Calculated properties

Crystal & Space group & Case & Functional & Remark & Top optical phonon [cm-1] & observed \\
\hline
ordered Hg0.75Zn0.25S0.75Te0.25 & R3m, #160 & - & DFT-PBEsol & without LO-TO splitting & 277 & - \\
Zr2Ga & P6_3/mmc, #194 & - & DFT-r2SCAN & without LO-TO splitting & 221 & - \\
Cs2SeF2Cl4 & I4/mmm, #139 & +0.75% uniaxial strain along [110] & DFT-r2SCAN & without LO-TO splitting & 450 & - \\
MnMgC2O6 & R-3, #148 & - & DFT-r2SCAN & without LO-TO splitting & 1441 & - \\
ordered CdS0.2Te0.8 & R3m, #160 & +1.6% uniaxial strain along [1-100] & CHGNet 0.3.0 (machine-learned potential) & without LO-TO splitting & 194 & - \\
ordered PtS1.5Te0.5 & P3m1, #156 & +3% biaxial strain in the (0001) plane & rVV10 & without LO-TO splitting & 288 & - \\
Ni2Sn3 & P-3m1, #164 & - & DFT-PBEsol & without LO-TO splitting & 172 & - \\
ordered Mg0.25Zn0.75Se0.5Te0.5 & Cm, #8 & - & DFT-HSE06 & without LO-TO splitting & 278 & - \\
Sn3O4 & P21/c & - & rVV10 & without LO-TO splitting & 654 & Sn3O4 (monoclinic, P21/c): highest zone-centre phonon 700 cm⁻¹ (film, 295 K, Raman) \\
Pd3Al2 & I4/mmm, #139 & - & PET-OMat-S (machine-learned potential) & without LO-TO splitting & 291 & - \\
Sc2ZrN3 & Immm, #71 & -1.5% uniaxial strain along [010] & SevenNet-l3i5 (machine-learned potential) & without LO-TO splitting & 529 & - \\
YPt2Zn & P4/mmm, #123 & - & DFT-HSE06 & without LO-TO splitting & 208 & - \\
Ta4ZrNbW2Co4 & Amm2, #38 & - & DFT-r2SCAN & without LO-TO splitting & 332 & - \\
In2Mg & I4/mcm, #140 & - & DFT-PBEsol & without LO-TO splitting & 318 & - \\
Nb2Os3Sn2 & R3m, #160 & - & DFT-PBEsol & without LO-TO splitting & 222 & - \\
ZnIn2SiN4 & I-42m, #121 & - & SOGGA & without LO-TO splitting & 766 & - \\
ZnIn4N4S & R3m, #160 & -2% biaxial strain in the (0001) plane & PET-OMAD-S (machine-learned potential) & without LO-TO splitting & 597 & - \\
Ba2LuO3Br & P4/nmm & - & r2SCAN+D3(BJ) & without LO-TO splitting & 591 & - \\
Ga3PAsSb & Cm, #8 & - & DFT-r2SCAN & without LO-TO splitting & 353 & - \\
InCrO2 & R-3m, #166 & +0.5% biaxial strain in the (11-20) plane & MACE-MPA-0 (machine-learned potential) & without LO-TO splitting & 565 & - \\
CuCl3 & C2/m, #12 & - & rVV10 & not the ground state; without LO-TO splitting & 267 & - \\
Ba2H2O2ClBr & P3m1 & - & DFT-r2SCAN & without LO-TO splitting & 3766 & - \\
LaYCu2 & P4/mmm, #123 & - & PET-OMat-S (machine-learned potential) & without LO-TO splitting & 144 & - \\
BI3 & P6_3/m, #176 & - & vdW-DF-C09 & without LO-TO splitting & 670 & - \\